First-principles data

With PBE+U, we obtain for Mg₂YVO₆ (Cc) a theoretical VBM–CBM gap of 2.3 eV. When Mg2YVO6 (double perovskite) is measured, the optical gap is 2.9 eV.

With HSE06, we obtain for In6As5N (P31m) (+1.2% biaxial strain in the (0001) plane) a theoretical VBM–CBM gap of 0.0 eV.

Calculations on Au₃In (P3̄m1) with r2SCAN yield a theoretical VBM–CBM gap of 0.0 eV.

Calculations on GaAlB2N4 (Pm) with PBE0 yield a theoretical VBM–CBM gap of 5.9 eV.

Calculations on niobium phosphide (I4₁md) (-4.5% biaxial strain in the (100) plane, other dimensions held) with r2SCAN yield a theoretical VBM–CBM gap of 0.0 eV. In the lab, unstrained NbP (I41md) shows a band gap of 0 eV (a metal, no gap).

With PBEsol, we obtain for MnP-type NiSi (Pnma) (-1.6% biaxial strain in the (010) plane) a theoretical VBM–CBM gap of 0.0 eV. Experiment gives unstrained NiSi (Pnma) a band gap of 0 eV (a metal, no gap).

Calculations on PtAuAg₂Zn₄ (Pmmm) (on the lattice of PtAuCu2Zn4) with PBEsol yield a theoretical VBM–CBM gap of 0.0 eV.

Calculations on chalcopyrite CuInSe2 (I-42d) with BLYP yield a theoretical VBM–CBM gap of 0.0 eV. Experimentally, it has a band gap of 1.04 eV (chalcopyrite, 300 K).

With HSE06, we obtain for TaIrO4 (Pmmm) a theoretical VBM–CBM gap of 0.0 eV.

With MS2, we obtain for MgScS₂I (I4̄m2) a theoretical VBM–CBM gap of 2.5 eV.

With RPBE, we obtain for cubic hafnium(IV) nitride (I4̄3d) (+2% biaxial strain in the (111) plane) a theoretical VBM–CBM gap of 1.0 eV. Measurements on unstrained Hf3N4 (cubic Th3P4 type, I-43d) find a band gap of 1.8 eV (nearly direct; spectroscopy combined with theory, soft X-ray spectroscopy).

Calculations on ZrW₂MoS₈ (P6̄m2) with PBE+D3(BJ) yield a theoretical VBM–CBM gap of 0.0 eV.

With PBE, we obtain for CaNiSi₂O₆ clinopyroxene a theoretical VBM–CBM gap of 1.6 eV.

Calculations on an ultrathin sheet of gallium telluride with SCAN yield a theoretical VBM–CBM gap of 1.7 eV.

Calculations on Au₃Cd (Pm3̄m) with r2SCAN yield a theoretical VBM–CBM gap of 0.0 eV.

With GW (G₀W₀@PBE), we obtain for ordered Ge₀.₅Sn₀.₅O₂ (P4̄m2) a theoretical VBM–CBM gap of 1.6 eV.

With HSE06@PBE, we obtain for polar orthorhombic zirconia (-1.5% uniaxial strain along [010]) a theoretical VBM–CBM gap of 5.8 eV. When unstrained ZrO2 (phase not stated) is measured, the band gap is 5.8 eV (indirect).

Calculations on HfSi5N8 (Pm) with HSE06@PBE yield a theoretical VBM–CBM gap of 4.3 eV.

Calculations on an ultrathin sheet of Bi₂As₂SeTe₅ (on the lattice of Bi2Sb2SeTe5) with HSE06 yield a theoretical VBM–CBM gap of 0.9 eV.

With PBEsol0, we obtain for TlAu7O4 (C2/m) a theoretical VBM–CBM gap of 2.4 eV.

With PBEsol, we obtain for InGaO₃ (R3) a theoretical VBM–CBM gap of 1.8 eV. When InGaO3 (β-Ga2O3 type, C2/m) is measured, the band gap is 3.3 eV (approximate).

With r2SCAN, we obtain for Lu₂Ge₂O₅ (P3̄m1) (at 8 GPa) a theoretical VBM–CBM gap of 0.8 eV.

Calculations on PbZnSe₂ (P3m1) with LDA yield a theoretical VBM–CBM gap of 0.5 eV.

With r2SCAN, we obtain for RbNbWO₆ (Imma) a theoretical VBM–CBM gap of 3.1 eV.

Calculations on zinc-blende GaN (F-43m) (at 2 GPa) with PBE yield a theoretical VBM–CBM gap of 1.9 eV. Measurements on GaN (F-43m) at ambient pressure find a band gap of 3.28 eV.

Calculations on W₂MoTaS₈ (P3m1) with optB88-vdW yield a theoretical VBM–CBM gap of 0.0 eV.

Calculations on TaNbW₂S₄Se₄ (P6̄m2) (+1.6% biaxial strain in the (0001) plane) with WC yield a theoretical VBM–CBM gap of 0.0 eV.

With vdW-DF2, we obtain for Ti₄ZnSnC₂ (P6̄m2) a theoretical VBM–CBM gap of 0.0 eV.

Calculations on ordered Ge₀.₂₅Si₀.₇₅O₂ (C2) (+1.6% biaxial strain in the (001) plane) with HSE06 yield a theoretical VBM–CBM gap of 6.9 eV.

Calculations on ordered Sc₀.₅In₀.₅N (C2/m) (+3% biaxial strain in the (001) plane) with mBJ yield a theoretical VBM–CBM gap of 2.0 eV.

Calculations on zinc-blende indium phosphide (F4̄3m) (+3.6% shear strain between [110] and [001]) with PBEsol yield a theoretical VBM–CBM gap of 0.4 eV. Experimentally, unstrained InP (zincblende, F-43m) has a band gap of 1.42 eV (0 K).

Calculations on Pb₄SnS₅ (I4/mmm) (on the lattice of Pb4SnSe5) with HSE06 yield a theoretical VBM–CBM gap of 0.7 eV. Experimentally, unstrained Pb0.8Sn0.2S (alloy, Pnma) has a band gap of 1.22 eV (295 K, diffuse reflectance).